Calculated properties

ordered In0.375Ga0.375Al0.25N (space group No. 8) / HSE03 / computed E_g: 1.7 eV
NaO3Br (space group No. 198) / DFT-PBEsol / atomic volume: 15 Å³/atom; vs experiment: volume = 15.09 Å³/atom (diffraction)
Cd3ZnTe4 (space group Amm2) / DFT-PBEsol / computed largest eigenvalue gap in the neighborhood of the Fermi level: 0.642 eV / computed E_LUMO − E_HOMO: 0.642 eV
ordered Sn0.75Si0.25C (space group No. 215) / DFT (r2SCAN) / bulk modulus B_0: 157 GPa
CaCdBi4O12 (space group Pm), neutral Bi vacancy (site 1 of 2), 36-atom cell / WC / net spin magnetisation per cell: 5 Bohr magnetons / maximum site-projected spin moment: 0.652 Bohr magnetons
ordered Sn0.125Si0.875 (space group No. 115), Al dopant on a Si site (Al_Si) (site 3 of 4), site fraction 1/28 / DFT-PBE / a: 3.963 Å / cell parameter along the c axis: 11.35 Å / average of the 4 shortest interatomic distances from the doping site: 2.450 Å / volumetric strain based on volume per atom: 0.801 %
ScInN2 (space group P4/mmm) / DFT-PBE / atomic volume: 12 Å³/atom
CdI2-type tin diselenide, Bi dopant on a Sn site (Bi_Sn), site fraction 1/9 / r2SCAN+D3(BJ) / computed largest eigenvalue gap in the neighborhood of the Fermi level: 0.868 eV / computed E_LUMO − E_HOMO: 0.000 eV; vs experiment: undoped SnSe2 (CdI2 type, P-3m1): band gap = 0.97 eV (single crystal, 300 K, indirect, forbidden transitions, optical absorption edge)
PbSiAs2 (space group R3m) / PBE+D3(BJ) / lowest Γ-point phonon frequency excluding acoustic modes (imaginary reported as negative): 29.98 cm^-1
CaSrSi (space group No. 62) / DFT-PBE / computed E_g: 0.4 eV
ordered LiTa0.5Nb0.5O3 (space group No. 148) / AM05 / conduction-band effective mass: 0.59 m_0
Al2GaAs3 (space group No. 44) / HSE06@PBE / computed direct band gap: 2.148 eV
Cd6TeS3Se2 (space group No. 8) / PBE+D3(BJ) (remark: doubtful) / hole effective mass (harmonic mean over directions): 0.250 m_0
AlGaO3 (space group No. 148), (0001) facet, 17.9 Å slab / DFT-PBE / mean NN distance: 1.882 Å / vertical distance between the film's topmost and bottommost nuclei: 15.91 Å / smallest interatomic separation: 1.790 Å
ordered HfSn0.5Ge0.5O4 (space group No. 65), neutral O vacancy (V_O) (next to 1 Ge and 2 Hf), simulation box of 24 atoms / DFT-PBEsol / computed largest eigenvalue gap in the neighborhood of the Fermi level: 1.846 eV / computed E_LUMO − E_HOMO: 1.846 eV
HfN (hafnium nitride) (space group No. 194), (10-10) facet, 10.9 Å slab / DFT (LDA) / electron work function: 4.0 eV; vs experiment: HfN (Fm-3m): work function = 3.7 eV
TiP-type zirconium monoarsenide, neutral As vacancy (V_As) (site 2 of 2), simulation box of 32 atoms / DFT-PBE / density of states N(E) averaged over approximately E_F ± 0.4 eV: 0.426 states/eV per atom
ordered Hf0.8Zr0.2Se2 (space group No. 12), atomically thin sheet, number of layers: 1 / PBE+D3(BJ) / formation energy per atom: -1.2 eV/atom
ordered In0.5Ga0.5Se (space group No. 164) / revPBE+D3(BJ) / hole effective mass (harmonic mean over directions): 0.169 m_0
Sn4Ge2SeTe5 (space group No. 156), In dopant on a Sn site (In_Sn) (site 1 of 4), site fraction 1/12 / PET-OMat-S (machine-learned potential) / ΔE_sub: 0.0 eV
MnLiKO2 (space group No. 12), Fe dopant on a Mn site (Fe_Mn), site fraction 1/6 / DFT (LDA) (remark: doubtful: the moment doesn't fit the electron count, so bands are partly filled on this k-mesh) / net spin magnetisation per cell: 28.44 Bohr magnetons / maximum site-projected spin moment: 3.606 Bohr magnetons
Ag3Ca3As2P (space group No. 190) / PET-OMat-S (machine-learned potential) / G_VRH: 37.27 GPa / Hill-averaged Young's modulus: 92.92 GPa / highest zone-center phonon frequency of the computed cell: 234.6 cm^-1 / formation energy referenced to the P-62m phases of CaAgP and CaAgAs: 0.928 meV atom⁻¹
IrNiSi2 (space group No. 31), Cu dopant on an Ir site (Cu_Ir), with 12.5% copper / DFT (r2SCAN) / a: 3.380 Å / unit-cell parameter b: 5.288 Å / cell parameter along the c axis: 5.898 Å / average of the 10 shortest interatomic distances from the doping site: 2.554 Å / volumetric strain based on volume per atom: -0.779 %
Ga4P2AsSb (space group R3m), (11-20) surface, 10.2 Å film / r2SCAN+D3(BJ) / E_vac − E_CBM: 4.1 eV